Calculated properties

Y$_6$AlC$_2$Pb (P4/mmm, tetragonal); PET-OMAD-S (machine-learned potential) (remark: without LO-TO splitting); highest-frequency Γ mode without LO–TO splitting 504 1/cm
MoP (P$\bar{6}$m2, hexagonal), -1% biaxial strain parallel to (0001); GGA-PBE; lattice constant a 3.211 Å; unit cell dimension c 3.216 Å; density 7.340 g/cm^3; ⟨d$_{NN}$⟩ 2.454 Å; shortest Mo–neighbor distance in the first coordination shell 2.454 Å; longest center-to-vertex distance in the Mo coordination polyhedron 2.454 Å [measured: unstrained MoP (P-6m2): density = 7.5 g/cm³; unstrained MoP (WC type, P-6m2): a = 3.23, c = 3.2 Å]
CdSnP$_2$ chalcopyrite; GGA-PBEsol; calculated energy gap 0.36 eV [measured: band gap = 1.17 eV]
LaGaO$_3$ (Imma, orthorhombic); GGA-PBE; volume 12.2 Å3/atom [measured: LaGaO3 (Pnma): volume = 11.78 Å³/atom (diffraction)]
Mo$_4$SSe$_3$Te$_4$ (P3m1, trigonal); PBE+D3(BJ); calculated energy gap 0.00 eV
IrVO$_4$ (P$\bar{4}$2$_1$m, tetragonal); SevenNet-l3i5 (machine-learned potential) (remark: doubtful: it relaxed to a cell whose proportions differ from the given one's by over 8%); elastic constant C$_{44}$ 71.60 GPa; Poisson's ratio (Hill) 0.341
TiVO$_4$ (P2$_1$/c, monoclinic); LDA; minimum distance from V to any other atom 1.878 Å
cubic LaAlO$_3$ (Pm$\bar{3}$m, cubic), +2.25% biaxial strain parallel to (001); BLYP+D4 (remark: without LO-TO splitting); highest-frequency Γ mode without LO–TO splitting 701 1/cm